First-principles data

| formula | space group | expt. | theory | result |
|---|---|---|---|---|
| Al$_{8}$Cu$_{4}$Gd | I4/mmm | - | PBE+U | net magnetization 0.00 μB per atom |
| palladium monosilicide | Pmmn | PdSi (Pnma): volume = 14.51 Å³/atom (diffraction) | MACE-MPA-0 (machine-learned potential) | atomic volume 14.3 Å³ per atom |